Compound	Space group	System	experiment	Functional	Remark	Calculated energy band gap [eV]
tetragonal Rb2GeF4Br2	I4/mmm	+2.25% equibiaxial strain in (100)	-	PBEsol+D3(BJ)	-	3.8
hexagonal MoN2	P6_3/mmc	uniaxial strain ε = +0.8% along [1-100]	-	HSE	-	1.6
Y2ZnSb4	P-4m2	-	-	WC	-	0.0
Pb3SeTe2	Immm	-	-	DD-PBE0	-	0.7
trigonal TlZnRhI6	P312	-	-	revPBE0	-	2.9
tetragonal ordered CsNaSe0.5Te0.5	P4mm	-	-	r²SCAN	-	2.6
Mg3Zn2Se5	I-4m2	-	-	M05	-	4.2
ZnCdSn2O6	R3	-	-	GGA-PBEsol	-	0.9
AgAl4	R-3m	-	-	HSEsol	-	0.0
hexagonal ZnTe	P6_3mc	[1-100], [11-20] shear strain component = +3.38%	ZnTe (P63mc): band gap 2.3 eV (nanostructure, micro-photoluminescence of single nanowires at room temperature)	HSE	-	2.1
B6NP5	Pmm2	-	-	v2-sregTM	-	1.0
tetragonal InNbO3	P4mm	-	-	AM05	doubtful: the result may owe much to the strain of another method's geometry	1.1
orthorhombic RuAsP	Pmn2_1	-	RuAsP (phase not stated): optical gap 0.8 eV (298 K, approximate, sintered powder, diffuse reflectance)	TPSS	-	0.5
HfMoS3Te	P3m1	at 1 GPa	-	mBEEF	-	0.0
orthorhombic Sb2Se3	Pnma	-1% biaxial strain in the (010) plane	unstrained Sb2Se3 (Pnma): band gap 1.2 eV (300 K)	GW (G0W0@HSE06)	-	1.4
TiMo2Ru	Immm	on the lattice of TiV2Ru	-	r²SCAN	-	0.0
BeLiAgGeS4	I-4	-	-	GW (G0W0@r²SCAN)	-	2.8
Sc2MnIr2Sn	P-3m1	-	-	GGA-PBEsol	-	0.0
tetragonal Ca3PbS4	P4/mmm	at 8 GPa	-	DD-RSH-CAM	-	1.4
triclinic Cs2Bi2O5	P1	-	-	WC	-	1.0
rhombohedral TlFeB2O6	R-3	using the InFeB2O6 cell parameters	-	HSE	-	3.1
cubic CsTaO3	-	-	-	revTPSS	-	1.9
monoclinic Ti2HgBr4	C2/m	-	-	WC	-	0.2
tetragonal Pb4CdS3Se2	I4mm	-	-	TASK	-	1.1